DFT results

formula; symmetry; system; functional; remark; result; experimental value
GeSi3O8; Immm, orthorhombic; +3% biaxial strain in the (010) plane; PET-OMat-S (machine-learned potential); -; volume 9 Å³ per atom; -
Ni2PdCo2; R-3m, rhombohedral; at 10 GPa; GGA-PBE; -; magnetic moment 1.0 μB per atom; -
PbGe3Si2N8; Pm, monoclinic; -3.6% uniaxial strain along [010]; GGA-PBE; -; "lattice constant a 8.055 Å; lattice constant b 2.996 Å; lattice constant c 8.184 Å; density 5.645 g/cm³; mean distance to the nearest neighbour 1.808 Å; shortest distance from Pb to its first shell of neighbours 2.088 Å"; -
MnFe; Pm-3m; +1.5% uniaxial strain along [111]; DFT-LDA; -; magnetic moment 1.5 μB per atom; -
Hg5S2Se2Te; Imm2, orthorhombic; +1.5% shear strain between [010] and [100]; GGA-PBEsol; -; "energy relative to the unstrained cell 0.147 meV/atom; shear stress 0.111 GPa"; -
Ga3NPAs; Cm, monoclinic; -0.5% biaxial strain in the (001) plane; PET-MAD-S 1.6 (machine-learned potential); -; volume 17 Å³ per atom; -
Mg2GdPtCd2; P-62m; -; PBE+U; -; magnetic moment 1.2 μB per atom; -
cobalt aluminide; P213, cubic; -; PET-OMat-S (machine-learned potential); -; volume 12 Å³ per atom; -
Pd3Nb4P8; P-4m2, tetragonal; -; GGA-PBE; -; formation energy -0.5 eV per atom; -
MnNiSSe; R3m, rhombohedral; -; GGA-PBEsol; -; volume 15 Å³ per atom; -
pyrochlore lutetium titanate; -; at 4 GPa; vdW-DF2; doubtful; hole mass (harmonic mean over directions) 1.189 m_e; -
Hf2CaO5; Cmcm, orthorhombic; -; HSE06@PBE; -; calculated smallest direct gap 6.451 eV; -
AlGaTa2; Pmmm, orthorhombic; -0.75% biaxial strain in the (001) plane; GGA-PBEsol; -; "density of states within about 0.2 eV of the Fermi level 0.388 states/eV per atom; mean Fermi velocity 5.742 10⁵ m/s; energy relative to the unstrained cell 2.386 meV/atom; mean in-plane stress, positive in tension -2.981 GPa"; -
GaAl2InO6; R3; +2.25% shear strain between [1-100] and [0001]; GGA-PBEsol; -; "energy relative to the unstrained cell 1.416 meV/atom; shear stress 2.041 GPa"; -
GaIn2Lu; P4/mmm, tetragonal; -; revTPSS; -; "density of states within about 0.2 eV of the Fermi level 0.406 states/eV per atom; mean Fermi velocity 7.359 10⁵ m/s"; -
MoW2O9; P-3m1, trigonal; +2.4% biaxial strain in the (0001) plane; GGA-PBE; -; "lattice constant a 5.544 Å; lattice constant c 6.448 Å; density 5.879 g/cm³; mean distance to the nearest neighbour 1.926 Å; shortest distance from W to its first shell of neighbours 1.930 Å; longest distance from W to its first shell of neighbours 1.930 Å"; -
lithium calcium germanate; I-42m, tetragonal; -1.5% biaxial strain in the (001) plane; GGA-PBEsol; doubtful; hole mass (harmonic mean over directions) 3.323 m_e; -
1T-tin diselenide; P-3m1, trigonal; +2% biaxial strain in the (0001) plane; PBE+D3(BJ); -; "lattice constant a 3.911 Å; lattice constant c 5.849 Å; density 5.928 g/cm³; mean distance to the nearest neighbour 2.748 Å; shortest distance from Sn to its first shell of neighbours 2.748 Å; longest distance from Sn to its first shell of neighbours 2.748 Å"; "unstrained SnSe2 (CdI2-type layered, P-3m1): a = 3.83 Å (single crystal, HRTEM); unstrained SnSe2 (trigonal, P-3m1): density 6.01 g/cm³"
iron monoboride; Pnma, orthorhombic; -; GGA-PBE; -; magnetic moment 0.6 μB per atom; saturation moment per atom 0.56 μB (extrapolated to 0 K)
Al8AsPSb6; Amm2, orthorhombic; +3.6% shear strain between [001] and [100]; GGA-PBEsol; -; electron effective mass 0.18 electron masses; -
γ′-tetranickel nitride; -; -0.5% biaxial strain in the (110) plane; GGA-PBEsol; -; "density 8.342 g/cm³; mean distance to the nearest neighbour 1.985 Å; shortest distance from Ni to its first shell of neighbours 1.829 Å; longest distance from Ni to its first shell of neighbours 2.616 Å; strain normal to the (110) plane 0.591 %"; -
AsTe2I; Pmma, orthorhombic; -; PET-MAD-S 1.6 (machine-learned potential); -; "shear modulus (Hill average) 11.43 GPa; Young's modulus (Hill average) 29.97 GPa; Poisson's ratio (Hill average) 0.311; longitudinal speed of sound in a polycrystal 2.715 km/s; transverse speed of sound in a polycrystal 1.423 km/s; elastic Debye temperature 146.8 K"; -
Al7Ni; C2/m, monoclinic; -0.75% biaxial strain in the (001) plane; GGA-PBE; doubtful: the k-mesh, or the interpolation on it, may be too coarse; density of states within about 0.2 eV of the Fermi level 0.399 states/eV per atom; -
GaIn3N4; Pm, monoclinic; -2% biaxial strain in the (001) plane; GGA-PBE; -; volume 15 Å³ per atom; -
AlGaN2; Pm, monoclinic; -; MACE-MPA-0 (machine-learned potential); -; energy relative to the P2/m structure -9.02 meV/atom; -
Sn2CaBaO6; P4/mmm, tetragonal; -; GGA-PBEsol; -; "shear modulus (Hill average) 87.62 GPa; Young's modulus (Hill average) 221.5 GPa; elastic constant C11 296.9 GPa; elastic constant C12 91.32 GPa; elastic constant C13 82.37 GPa; elastic constant C33 302.6 GPa"; -
Zn2SSe; P3m1, trigonal; +2% biaxial strain in the (0001) plane; PW91; -; electron effective mass 0.13 electron masses; -
AlIn3Sb4; Cm, monoclinic; +2% biaxial strain in the (010) plane; r²SCAN; doubtful: the gap is so narrow that the bands may be crossed or inverted; calculated band gap 0.1 eV; -
rock-salt YAs; Fm-3m; -; r²SCAN; -; volume 25 Å³ per atom; volume 24.21 Å³/atom (diffraction)
Ga2Mn5C3; R3m, rhombohedral; -; GGA-PBE; -; formation energy -0.1 eV per atom; -
antimony telluride; R-3m, rhombohedral; -; PET-MAD-S 1.6+D3(BJ) (machine-learned potential); -; formation energy -0.2 eV per atom; formation enthalpy -0.117 eV/atom (rhombohedral, 298 K)
TiZrSb2Br2; -; 2D sheet, on the lattice of ZrTiAs2Br2; DFT-LDA; -; work function 4.9 eV; -